First-principles data

With HSE06 hybrid DFT, we obtain for the (010) surface of SrMg2CrN4 in Pmn21 (11.2 Å film) an electron affinity of 2.12 eV. Calculations on a sheet of GaSF in Pnnm (1 layer) with r2SCAN+D3(BJ) yield a hole mass (harmonic mean over directions) of 0.577 m_e. With HSE06 hybrid DFT, we obtain for a neutral vacant carbon site (Va_C) (site 3 of 4) in Ta2TiC3 in P-3m1 (supercell size: 48 atoms) a density of states within about 0.4 eV of the Fermi level of 0.254 states/eV per atom. Calculations on a vanadium atom occupying a titanium lattice site in SnTiO3 in P-1 (1 out of 6) with r2SCAN meta-GGA yield a computed widest gap near the Fermi level of 0.563 eV and a computed gap between filled and empty levels of 0.563 eV. In the lab, undoped SnTiO3 (R-3) shows a band gap of 1.82 eV (powder, diffuse reflectance). With v2-sregTM, we obtain for SbAgSe2 in R-3m a density of states within about 0.4 eV of the Fermi level of 0.126 states/eV per atom. Calculations on the (001) face of Li2SnF6 (lithium hexafluorostannate) in P4_2/mnm (slab thickness = 9.2 Å) with r2SCAN meta-GGA yield a computed band gap of 6.36 eV. Calculations on a neutral hydrogen interstitial defect (H_i) in ordered CdS0.2Te0.8 in Cm (30 atoms per supercell, pure elements as reference) with GGA-PBEsol (remark: doubtful) yield a formation energy of 1.50 eV. Calculations on N substituting for C (next to 1 Si and 3 W) in NbWSi2C4 in P3m1 (1 in 16) with GGA-PBEsol yield a substitution energy of -1.75 eV. Calculations on La3Au2Ag3 in P-62m with HSE06 hybrid DFT (remark: doubtful: it includes the strain energy of another functional's geometry) yield a formation energy of -0.52 eV per atom. With PET-OMat-S (machine-learned potential), we obtain for Cu2Fe2Co2Sn3Ge in Pmm2 a formation energy of -0.01 eV per atom. Calculations on Mn3PtNi4 in Cmmm with r2SCAN meta-GGA yield a longitudinal speed of sound in a polycrystal of 5.219 km/s, a transverse speed of sound in a polycrystal of 2.715 km/s and an elastic Debye temperature of 390.5 K. With rVV10, we obtain for a phosphorus atom occupying a sulfur lattice site (P_S) (site 3 of 5) in NbW3S5Te3 in P3m1 (1 out of 15) a substitution energy of 1.27 eV.